First-principles data

* TiTa₅Ge₃ (space group R3), under biaxial strain of -0.8% in the (0001) plane: HSE06 average volume per atom 18 Å^3/atom
* HfPdCuIn (space group F4̄3m): vdW-DF3-opt2 average volume per atom 17 Å^3/atom
* Mg₂GdCu (space group I4/mmm): HSE12s average volume per atom 22 Å^3/atom
* Mn₃WO₆ (space group R3̄): optB88-vdW+U (remark: not the ground state) average volume per atom 12 Å^3/atom; vs measured: volume 11.96 Å³/atom (diffraction)
* In7Te (space group Fm-3m): r2SCAN average volume per atom 28 Å^3/atom
* W5Mo3 (space group P4/mmm): MS-B86bl average volume per atom 16 Å^3/atom
* CH₃N₃O₂Se (space group P1̄), at 4 GPa: rVV10 average volume per atom 10 Å^3/atom
* Fe2MnPt (space group Fm-3m): r2SCAN average volume per atom 13 Å^3/atom